PET-MAD-S 1.6 (machine-learned potential) run on Cs2BiSbTe4 [C2/m] finished: formation energy = -0.69 eV atom⁻¹
PET-MAD-S 1.6 (machine-learned potential) run on C54 titanium disilicide finished: formation energy = -0.53 eV atom⁻¹; vs experiment: formation enthalpy = -170 kJ/mol, or -0.59 eV per atom (give or take 0.029, by high-temperature calorimetry)
revTPSS run on NaBiRu2O6 [P4mm] (remark: doubtful: it includes the strain energy of another functional's geometry) finished: formation energy = -1.04 eV atom⁻¹
PET-MAD-S 1.6 (machine-learned potential) run on CuPt-type GaAs0.5Sb0.5 finished: formation energy = -0.31 eV atom⁻¹
DFT (r2SCAN) run on monoclinic hafnium oxide [No. 14] (remark: doubtful: it includes the strain energy of another functional's geometry) finished: formation energy = -3.80 eV atom⁻¹; vs experiment: formation enthalpy = -1144.7 kJ/mol (monoclinic, 298 K)
rev-vdW-DF2 run on ordered Ge0.5Sn0.5O [No. 11] finished: formation energy = -1.34 eV atom⁻¹
DFT (PBEsol) run on Pb2BiNbO6 [No. 123] finished: formation energy = -1.52 eV atom⁻¹
LAK run on Sn3SiSe8 [P-3m1] (remark: doubtful: it includes the strain energy of another functional's geometry) finished: formation energy = -0.24 eV atom⁻¹
DFT (PBEsol) run on ordered YSc2.5Al0.5N4 [No. 123] finished: formation energy = -1.80 eV atom⁻¹
DFT (r2SCAN) run on ordered Ba0.5Sr0.5NbO3 [No. 123] finished: formation energy = -3.16 eV atom⁻¹
optB86b-vdW run on Sc3Y2N5 [No. 139] finished: formation energy = -2.03 eV atom⁻¹
DFT (r2SCAN) run on In7GaWSe7 [P3m1] (remark: doubtful: it includes the strain energy of another functional's geometry) finished: formation energy = -0.31 eV atom⁻¹
DFT (PBE) run on Zr4O7Te [Pmm2] (remark: doubtful: it includes the strain energy of another functional's geometry) finished: formation energy = -2.98 eV atom⁻¹
SevenNet-l3i5 (machine-learned potential) run on IrCu [No. 194] finished: formation energy = 0.13 eV atom⁻¹
PET-MAD-S 1.6 (machine-learned potential) run on BaCdPF [No. 129] finished: formation energy = -2.07 eV atom⁻¹
DFT (PBE) run on NaTl-type LiCd [Fd-3m] finished: formation energy = -0.26 eV atom⁻¹